Calculated properties

| Compound | Symmetry | System | Functional | Result | measured |
|---|---|---|---|---|---|
| AgCuAu2Sn2 | Immm | -0.75% uniaxial strain along [001] | DFT (PBE) | lattice constant a 4.068 Å; lattice constant b 4.288 Å; lattice constant c 13.68 Å; density 11.18 g/cm³; mean distance to the nearest neighbour 2.775 Å; shortest distance from Sn to its first shell of neighbours 2.770 Å | - |
| Cu2InAlO4 | P2/m | - | DFT (PBE) | lattice constant a 5.475 Å; lattice constant b 3.103 Å; lattice constant c 6.043 Å; density 5.664 g/cm³; mean distance to the nearest neighbour 1.910 Å; β of the conventional cell 108.1 ° | - |
| HgCdMg2Te4 | No. 8 | +1% isotropic strain within the (010) plane | DFT (PBE) | lattice constant a 15.57 Å; lattice constant b 4.623 Å; lattice constant c 8.101 Å; density 5.045 g/cm³; mean distance to the nearest neighbour 2.841 Å; shortest distance from Hg to its first shell of neighbours 2.881 Å | - |
| GeBi2Sb2Te7 | No. 164 | +1.5% isotropic strain within the (0001) plane | rev-vdW-DF2 | lattice constant a 4.413 Å; lattice constant c 23.38 Å; density 6.855 g/cm³; mean distance to the nearest neighbour 3.075 Å; shortest distance from Sb to its first shell of neighbours 3.047 Å; longest distance from Sb to its first shell of neighbours 3.214 Å | - |
| GaIn6As7 | No. 160 | - | DFT (PBEsol) | lattice constant a 4.266 Å; lattice constant c 73.17 Å; density 5.542 g/cm³; mean distance to the nearest neighbour 2.595 Å | - |
| SnTiS4 | - | freestanding sheet | DFT (PBE) | lattice constant a 3.552 Å; lattice constant b 6.306 Å; mean distance to the nearest neighbour 2.485 Å; height between the outermost atoms 2.902 Å | - |
| BiTiBaLiO6 | No. 216 | 12 GPa | DFT (PBE) | lattice constant a 7.961 Å; density 6.543 g/cm³; mean distance to the nearest neighbour 2.116 Å; mean distance from the Li site to its 12 nearest neighbours 2.816 Å | - |
| FeZnAgF6 | No. 150 | - | PBE+U | lattice constant a 9.255 Å; lattice constant c 4.952 Å | - |
| AlGa2In3P6 | No. 8 | +2% uniaxial deformation along [100] | r2SCAN meta-GGA | lattice constant a 13.63 Å; lattice constant b 4.007 Å; lattice constant c 11.33 Å; density 4.153 g/cm³; mean distance to the nearest neighbour 2.422 Å; shortest distance from Ga to its first shell of neighbours 2.376 Å | - |
| monoclinic CoGe | C2/m | +1.6% biaxial strain in the (001) plane | DFT-LDA | lattice constant a 11.62 Å; lattice constant b 3.731 Å; lattice constant c 4.776 Å; density 8.564 g/cm³; mean distance to the nearest neighbour 2.358 Å; shortest distance from Co to its first shell of neighbours 2.347 Å | CoGe (C2/m): a = 11.65, b = 3.807, c = 4.945 Å (on the paper's own axes); unstrained CoGe (Ni3Sn4 type, C2/m): density = 8.24 g/cm³ (pycnometric) |
| VGaS4 | No. 65 | - | DFT (PBEsol) | lattice constant a 7.873 Å; lattice constant b 8.264 Å; density 3.730 g/cm³; mean distance to the nearest neighbour 2.327 Å; longest distance from Ga to its first shell of neighbours 2.555 Å | - |
| strontium cobalt tungstate (Sr2CoWO6) | No. 225 | 2 GPa | DFT (PBE) | lattice constant a 7.937 Å; density 6.829 g/cm³; mean distance to the nearest neighbour 2.118 Å; mean distance from the Co site to its 6 nearest neighbours 2.036 Å | - |
| ordered Si2.5Ge0.5C2 | No. 119 | - | r2SCAN meta-GGA | lattice constant a 3.184 Å; lattice constant c 23.52 Å; density 3.636 g/cm³; mean distance to the nearest neighbour 1.943 Å; shortest distance from Ge to its first shell of neighbours 2.310 Å; longest distance from Ge to its first shell of neighbours 2.310 Å | - |
| W3Mo5N8 | P-3m1 | - | r2SCAN meta-GGA | lattice constant a 2.850 Å; lattice constant c 22.96 Å; density 11.75 g/cm³; mean distance to the nearest neighbour 2.158 Å; shortest distance from W to its first shell of neighbours 2.128 Å; longest distance from W to its first shell of neighbours 2.215 Å | - |
| Cu3Ti4YO12 | No. 204 | +0.8% uniaxial deformation along [111] | DFT (PBE) | lattice constant a 7.480 Å; density 5.262 g/cm³; mean distance to the nearest neighbour 2.012 Å; shortest distance from Cu to its first shell of neighbours 2.012 Å; longest distance from Cu to its first shell of neighbours 2.029 Å; mean transverse strain -0.244 % | - |
| Ni3Pt | No. 12 | +1% uniaxial deformation along [010] | DFT (PBE) | lattice constant a 8.563 Å; lattice constant b 2.674 Å; lattice constant c 8.787 Å; density 12.54 g/cm³; mean distance to the nearest neighbour 2.484 Å; shortest distance from Ni to its first shell of neighbours 2.438 Å | - |
| Sn3GeO4 | Cm | - | rVV10 | lattice constant a 5.163 Å; lattice constant b 4.659 Å; lattice constant c 11.89 Å; density 5.726 g/cm³; mean distance to the nearest neighbour 2.101 Å; β of the conventional cell 91.57 ° | - |
| Al5Ni2 | No. 166 | +0.8% isotropic strain within the (0001) plane | DFT-LDA | lattice constant a 2.813 Å; lattice constant c 42.16 Å; density 4.350 g/cm³; mean distance to the nearest neighbour 2.474 Å; shortest distance from Ni to its first shell of neighbours 2.415 Å; longest distance from Ni to its first shell of neighbours 2.433 Å | - |
| Ru3NbTa2 | No. 123 | -1% isotropic strain within the (001) plane | DFT (PBE) | lattice constant a 3.043 Å; lattice constant c 10.33 Å; density 13.16 g/cm³; mean distance to the nearest neighbour 2.709 Å; shortest distance from Nb to its first shell of neighbours 2.861 Å; longest distance from Nb to its first shell of neighbours 3.451 Å | - |
| NiFeB | No. 46 | +2.4% uniaxial deformation along [010] | DFT (PBEsol) | lattice constant a 4.157 Å; lattice constant b 5.107 Å; lattice constant c 4.922 Å; density 7.967 g/cm³; mean distance to the nearest neighbour 2.107 Å; shortest distance from Fe to its first shell of neighbours 2.127 Å | - |
| EuBa5Ge6Si2 | No. 65 | - | PBE+U | lattice constant a 11.64 Å; lattice constant b 12.06 Å; lattice constant c 12.22 Å | - |
| ordered Ge0.625Si0.375 | No. 156 | +1.2% uniaxial deformation along [1-100] | DFT (PBEsol) | lattice constant a 3.966 Å; lattice constant c 12.89 Å; density 4.264 g/cm³; mean distance to the nearest neighbour 2.402 Å; shortest distance from Ge to its first shell of neighbours 2.390 Å; longest distance from Ge to its first shell of neighbours 2.470 Å | - |
| tungstic oxide (WO3) | No. 113 | +1% uniaxial deformation along [110] | r2SCAN meta-GGA | lattice constant a 7.593 Å; lattice constant c 3.879 Å; density 6.885 g/cm³; mean distance to the nearest neighbour 1.784 Å; shortest distance from W to its first shell of neighbours 1.766 Å; longest distance from W to its first shell of neighbours 2.126 Å | unstrained WO3 (P21/c): density = 7.16 g/cm³ (specific gravity) |
| gallium(II) selenide (GaSe) | - | freestanding sheet | DFT (PBEsol) | lattice constant a 3.752 Å; mean distance to the nearest neighbour 2.455 Å; height between the outermost atoms 4.811 Å; shortest distance from Se to its first shell of neighbours 2.469 Å; longest distance from Se to its first shell of neighbours 2.469 Å | - |
| Ca | Im-3m | - | DFT (PBE) | lattice constant a 4.385 Å; density 1.578 g/cm³; mean distance to the nearest neighbour 3.798 Å | a = 4.48 Å (β, bcc, above 443 C), density = 1.52 g/cm³ (bcc, 753 K) |
| Cd2Mg5O7 | No. 139 | +3% isotropic strain within the (001) plane | DFT (PBE) | lattice constant a 3.252 Å; lattice constant c 30.28 Å; density 4.753 g/cm³; mean distance to the nearest neighbour 2.100 Å; shortest distance from Cd to its first shell of neighbours 2.288 Å; longest distance from Cd to its first shell of neighbours 2.300 Å | - |
| Zn3Cd2SeTe4 | No. 160 | 1 GPa | r2SCAN meta-GGA | lattice constant a 4.353 Å; lattice constant c 53.60 Å; density 5.722 g/cm³; mean distance to the nearest neighbour 2.634 Å; shortest distance from Cd to its first shell of neighbours 2.628 Å; longest distance from Cd to its first shell of neighbours 2.817 Å | - |
| Co2Fe3LiO8 | No. 160 | - | PBE+U | lattice constant a 5.937 Å; lattice constant c 14.35 Å | - |
| Al2GaP3 | No. 119 | - | DFT (PBEsol) | lattice constant a 3.863 Å; lattice constant c 16.37 Å; density 2.945 g/cm³; mean distance to the nearest neighbour 2.364 Å | - |
| LaSi2TaO8 | No. 119 | - | DFT (PBEsol) | lattice constant a 6.864 Å; lattice constant c 5.987 Å; density 5.934 g/cm³; mean distance to the nearest neighbour 1.744 Å | - |
| molybdenum(IV) sulfide (MoS2) | - | freestanding sheet | DFT (PBE) | lattice constant a 3.185 Å; mean distance to the nearest neighbour 2.413 Å; height between the outermost atoms 3.126 Å; shortest distance from S to its first shell of neighbours 2.413 Å; longest distance from S to its first shell of neighbours 2.413 Å | - |
| Ga2AsBr | No. 160 | +1% isotropic strain within the (0001) plane | rev-vdW-DF2 | lattice constant a 4.085 Å; lattice constant c 23.77 Å; density 4.268 g/cm³; mean distance to the nearest neighbour 2.572 Å; shortest distance from Br to its first shell of neighbours 2.763 Å; longest distance from Br to its first shell of neighbours 2.763 Å | - |